Crystal  Space group  System  Method  Remark  Result  lab value
SbSI  Pnma  Se substituting for S, 1 in 8  PBE+D3(BJ)  -  calculated largest E_g near the Fermi energy 1.519 eV; calculated HOMO-LUMO energy gap ΔE_HL 1.519 eV  undoped SbSI (paraelectric, Pnma): optical gap = 1.95 eV (300 K, optical absorption edge)
ordered Mg0.5Zn0.5Se  P3m1  -  PBEsol  -  calculated largest E_g near the Fermi energy 1.808 eV; calculated HOMO-LUMO energy gap ΔE_HL 1.808 eV  -
SiGe5N8  Pm  neutral N vacancy (site 1 of 8), 28-atom cell  mBJ  -  calculated largest E_g near the Fermi energy 1.492 eV; calculated HOMO-LUMO energy gap ΔE_HL 1.014 eV  -
ordered W0.25Mo0.75S2  Cm  -  PBE  -  calculated largest E_g near the Fermi energy 0.789 eV; calculated HOMO-LUMO energy gap ΔE_HL 0.789 eV  -
ordered In0.5Ga0.5S0.25Se0.75  P3m1  germanium substitutional on gallium (site 2 of 2), sublattice concentration 1/8  HSE06  doubtful  calculated largest E_g near the Fermi energy 0.339 eV; net spin magnetization integrated over the cell 0.500 Bohr magnetons; maximum site-projected spin moment 0.078 Bohr magnetons  -
tetragonal magnesium fluoride  -  neutral magnesium vacancy, supercell of 24 atoms  r2SCAN  doubtful  calculated largest E_g near the Fermi energy 7.936 eV  undoped MgF2 (P42/mnm): band gap = 12.4 eV (reflectance)
In3Al3As5Sb  Cm  -  PBE  -  calculated largest E_g near the Fermi energy 0.279 eV; calculated HOMO-LUMO energy gap ΔE_HL 0.279 eV  -
HfSnS4  P3m1  -  HSE06  -  calculated largest E_g near the Fermi energy 1.935 eV; calculated HOMO-LUMO energy gap ΔE_HL 1.935 eV  -
ordered WS0.5Se1.5  P3m1  -  LDA  -  calculated largest E_g near the Fermi energy 0.806 eV; calculated HOMO-LUMO energy gap ΔE_HL 0.806 eV  -
indium arsenide  -  neutral arsenic vacancy, supercell of 32 atoms  HSE06+D4  -  calculated largest E_g near the Fermi energy 0.764 eV; calculated HOMO-LUMO energy gap ΔE_HL 0.000 eV; maximum site-projected spin moment 0.048 Bohr magnetons  undoped InAs (cubic, F-43m): band gap = 0.36 eV (300 K)
willemite-II silicon nitride  I-43d  -  HSE06@PBE  -  calculated largest E_g near the Fermi energy 5.479 eV; calculated HOMO-LUMO energy gap ΔE_HL 5.479 eV  Si3N4 (amorphous): band gap = 5.0 eV (approximate value)
Al2InGaO6  R3  neutral O vacancy (3-fold site), 40-atom cell  PBE+D4  -  calculated largest E_g near the Fermi energy 2.216 eV; calculated HOMO-LUMO energy gap ΔE_HL 2.216 eV  -
ordered In0.5Ga0.5S0.5Se0.5  P-6m2  -  r2SCAN0  -  calculated largest E_g near the Fermi energy 2.612 eV; calculated HOMO-LUMO energy gap ΔE_HL 2.612 eV  -
PbCdI4  P3m1  -  HSE06  -  calculated largest E_g near the Fermi energy 2.654 eV; calculated HOMO-LUMO energy gap ΔE_HL 2.654 eV  -
Li3Cl2Br  P3m1  neutral fluorine in an interstitial position, supercell of 36 atoms  PBE  doubtful: the moment doesn't fit the electron count, so bands are partly filled on this k-mesh  calculated largest E_g near the Fermi energy 4.514 eV; calculated HOMO-LUMO energy gap ΔE_HL 0.000 eV  -
InGa2Al3As6  P1  cadmium substitutional on gallium (site 1 of 2), sublattice concentration 1/4  PBEsol+D3(BJ)  -  calculated largest E_g near the Fermi energy 0.592 eV; calculated HOMO-LUMO energy gap ΔE_HL 0.000 eV  -
niningerite (magnesium sulfide)  -  selenium substitutional on sulfur, sublattice concentration 1/27  LDA  -  calculated largest E_g near the Fermi energy 2.495 eV; calculated HOMO-LUMO energy gap ΔE_HL 2.495 eV  -
Ga4TeSe2S  R3m  -  vdW-DF-C09  -  calculated largest E_g near the Fermi energy 0.410 eV; calculated HOMO-LUMO energy gap ΔE_HL 0.410 eV  -
beryllium bromide  Ibam  -  r2SCAN  -  calculated largest E_g near the Fermi energy 5.946 eV; calculated HOMO-LUMO energy gap ΔE_HL 5.946 eV  -
ordered In0.5Ga0.5N  Cm  germanium substitutional on gallium (site 1 of 3), sublattice concentration 1/9  mBJ  -  calculated largest E_g near the Fermi energy 1.268 eV; calculated HOMO-LUMO energy gap ΔE_HL 0.000 eV  In0.5Ga0.5N (alloy, wurtzite, P63mc): band gap = 1.75 eV (film, 295 K, optical absorption)
corundum-type indium oxide  -  nitrogen substitutional on oxygen, 16.7% N doping  HSE06@PBE  -  calculated largest E_g near the Fermi energy 1.591 eV; calculated HOMO-LUMO energy gap ΔE_HL 1.591 eV; net spin magnetization integrated over the cell 1 Bohr magnetons; maximum site-projected spin moment 0.278 Bohr magnetons  undoped In2O3 (corundum (α), R-3c): optical gap = 3.7 eV
ordered Al0.75Ga0.25P  P-43m  neutral antisite phosphorus on the gallium sublattice, supercell of 32 atoms  PBEsol  -  calculated largest E_g near the Fermi energy 0.673 eV; calculated HOMO-LUMO energy gap ΔE_HL 0.117 eV  -
HgBe3S4  Cm  gallium substitutional on beryllium (site 1 of 3), 16.7% Ga doping  mBJ  -  calculated largest E_g near the Fermi energy 1.854 eV; calculated HOMO-LUMO energy gap ΔE_HL 0.000 eV  -
BaPbZr2O6  Amm2  -  HSE06@PBE  -  calculated largest E_g near the Fermi energy 4.876 eV; calculated HOMO-LUMO energy gap ΔE_HL 4.876 eV  -